Calculated properties

PBEsol run on SrMgAl4 (P6/mmm) finished: density of states within about 0.2 eV of the Fermi level = 0.515 states/eV per atom
PBEsol run on 2H delafossite InCuO2 finished: volume = 14 Å³/atom; vs observed: InCuO2 (R-3m): volume = 13.60 Å³/atom (diffraction)
PBEsol run on WRu2Si (P4/mmm) (remark: without LO-TO splitting) finished: highest zone-center phonon frequency = 356 cm-1
r2SCAN run on LuCr2Si2 (I4/mmm) finished: net magnetic moment = 0.0 μB/atom
PBEsol run on ZnSiN2 (I-42d), 1.5 GPa finished: lowest optical phonon at the zone centre (negative if imaginary) = 179.4 cm⁻¹, mean lattice thermal conductivity at 300 K = 56.74 W/(m K), lattice thermal conductivity across the c axis at 300 K = 55.80 W/(m K), lattice thermal conductivity along the c axis at 300 K = 58.61 W/(m K), mean lattice thermal conductivity at 300 K with a single isotope of each element = 59.86 W/(m K)
SevenNet-l3i5 (machine-learned potential) run on Pd3Si2 (R-3m) finished: volume = 15 Å³/atom
TPSSh run on CuAlSTe (I2_12_12_1) finished: theoretical smallest direct gap = 1.535 eV
mBJ run on Cs2LiIrCl6 (P-3m1) (remark: doubtful) finished: mean electron effective mass = 2.59 m_e
PBEsol run on Cd2Zn4S5Se (R3m) finished: formation energy = -0.7 eV/atom
r2SCAN run on Au10CoNi (I4/mmm) (remark: not the ground state) finished: density of states within about 0.4 eV of the Fermi level = 0.425 states/eV per atom, spin polarisation near the Fermi level = -30.61 %, largest spin moment on one atom = 2.218 μB
PET-OMat-S (machine-learned potential) run on GaIn3As2PSb (Pm) finished: volume = 29 Å³/atom
WC run on YNiAl2 (P4/mmm) finished: density of states within about 0.4 eV of the Fermi level = 0.655 states/eV per atom
HSE06 run on Ge2Sc (Fmmm) finished: theoretical band gap = 0.0 eV; vs observed: Ge2Sc (ZrSi2 type): band gap = 0 eV (a metal, no gap)
PBEsol+DMFT run on VMo2CrO6 (R3), 6 GPa finished: largest lasting moment of a d shell in the paramagnet = 0.375 μB, largest instantaneous moment of a d shell = 1.825 μB, mass enhancement of the quasiparticles = 1.423
r2SCAN run on AlB3As4 (R3m) (remark: without LO-TO splitting) finished: highest zone-center phonon frequency = 684 cm-1
r2SCAN run on Au3Al (P4/mmm) finished: formation energy = -0.2 eV/atom
LDA run on MoN (P6_3/mmc), +1.5% [0001] uniaxial strain, lateral dimensions fixed finished: density of states within about 0.2 eV of the Fermi level = 0.385 states/eV per atom, energy relative to the unstrained cell = 5.771 meV/atom, uniaxial stress, positive in tension = 12.67 GPa
vdW-DF3-opt1 run on Ir2CuPtAl4 (C222) finished: volume = 14 Å³/atom
r2SCAN run on Cs2N3I (P4/mbm) finished: formation energy = -0.8 eV/atom
HSE06 run on Zn2AlNO2 (Cmc21) finished: theoretical smallest direct gap = 3.314 eV
HSE06 run on SrCu2Al (R-3m) finished: elastic constant C13 = 14.79 GPa, elastic constant C33 = 83.75 GPa, elastic constant C44 = 13.06 GPa, Poisson's ratio (Hill average) = 0.276, longitudinal speed of sound in a polycrystal = 4.374 km/s, transverse speed of sound in a polycrystal = 2.433 km/s
PET-OMat-S (machine-learned potential) run on K2NaLiTe2 (P-4m2) finished: volume = 33 Å³/atom
r2SCAN run on CdCuTeF (P4/nmm) finished: formation energy = -0.9 eV/atom
LDA run on CsRbHfBr4I2 (Cm) (remark: doubtful: it includes the strain energy of another functional's geometry) finished: energy of mixing from Rb2HfBr4I2 and Cs2HfBr4I2 in the C2/m structure = 2.655 meV/atom